r2SCAN+U+rVV10 run on Fe2O2(OH)2·H2O [P21, No. 4] finished: theoretical least direct gap = 2.25 eV
DFT-r2SCAN run on Lu5ZrMnCo9Si2 [P3m1] finished: volume = 15 Å³ per atom
DFT-r2SCAN run on PdNbO4 [P21/c, No. 14], without spin polarization finished: formation energy = -1.9 eV per atom
DFT-r2SCAN run on LaSmSiO5 [P21/c, No. 14] finished: volume = 14 Å³ per atom
DFT-PBEsol run on LaYCo2Ru2 [Imm2] finished: density = 9.21 g/cm³, energy above competing phases = 60 meV/atom, states at Fermi level = 0.76 per eV per atom
r2SCAN+rVV10 run on HfSe [Pnma, No. 62] finished: bulk modulus = 124 GPa
DFT-r2SCAN run on BaCrVOS2 [Imma, No. 74] finished: net magnetic moment = 0.0 μB per atom
DFT-r2SCAN run on FeNi2 [Immm] finished: net magnetic moment = 1.4 μB per atom [experiment: FeNi2 (alloy, Fm-3m): saturation moment per atom 1.444 μB (2 K, SQUID)]
G0W0 from HSE06 with spin-orbit coupling run on ordered Ba0.5Ca0.5Sn2 [P-3m1, No. 164], start: HSE06 finished: margin of the class by G0W0 = 0.68 eV, inversion energy by G0W0 (negative if inverted) = -0.68 eV, lasting inversion energy by G0W0 = -0.68 eV
r2SCAN+DMFT at 600 K with a fixed double counting, paramagnetic run on Zr3NbC4 [R-3m, No. 166] finished: paramagnet's gap by DMFT = 0.0 eV, mass enhancement by DMFT = 1.02, largest instantaneous local moment along one axis by DMFT = 1.64 μB, paramagnet's largest lasting local moment along one axis by DMFT = 0.08 μB
DFT-HSE06 run on marinite lithium manganese sulfate finished: theoretical least direct gap = 6.42 eV, density = 2.71 g/cm³, energy above competing phases = -3 meV/atom
DFT-r2SCAN run on Ba3Cu2Ga [P-3m1, No. 164] (remark: the magnetic order is undecided) finished: net magnetic moment = 0.1 μB per atom
r2SCAN+U run on CoFe2In3AlO10 [P2/m, No. 10] finished: largest atomic moment = 3.83 μB, magnetisation = 0.00 T, lead of parallel spins over the best other order = -138 meV per magnetic atom
r2SCAN+U run on sarcopside-type Ni3(PO4)2 [P21/c] (remark: the magnetic order is undecided) finished: largest atomic moment = 1.72 μB, magnetisation = 0.17 T, lead of parallel spins over the best other order = -5 meV per magnetic atom
r2SCAN+U run on Ba8Mn3Os4WO24 [Pm-3m, No. 221] finished: shear modulus = 76 GPa, Young's modulus = 193 GPa
DFT-r2SCAN run on Cu2ZnRuO4 [C2/m, No. 12] finished: formation energy = -1.0 eV per atom
DFT-r2SCAN run on Sr12Co5FeGa6As6O18 [C222, No. 21] finished: density = 5.87 g/cm³, cohesive energy = 4.87 eV/atom, states at Fermi level = 0.117 per eV per atom
DFT-r2SCAN run on AgMg2(PO4)2 [P-1, No. 2] (remark: the magnetic order is undecided) finished: largest atomic moment = 0.48 μB, magnetisation = 0.00 T, lead of parallel spins over the best other order = -1 meV per magnetic atom
r2SCAN+rVV10 run on KAlSiSe4 [I222, No. 23] finished: net magnetic moment = 0.0 μB per atom
DFT-r2SCAN run on Mg2Ga2O5 [C2/m, No. 12] finished: formation energy = -2.5 eV per atom
DFT-r2SCAN run on BaSrCu2S3 [C2/m, No. 12] finished: density = 4.74 g/cm³, energy above competing phases = 52 meV/atom, cohesive energy = 4.39 eV/atom
DFT-r2SCAN run on BaAg2MnO6 [C2/m, No. 12] finished: volume = 15 Å³ per atom
DFT-r2SCAN run on Sc2MoN3 [P63/mmc] finished: net magnetic moment = 0.0 μB per atom
r2SCAN+rVV10 run on λ-tantalum pentoxide finished: theoretical band gap = 2.7 eV [experiment: Ta2O5 (phase not stated): band gap 4.2 eV (300 K)]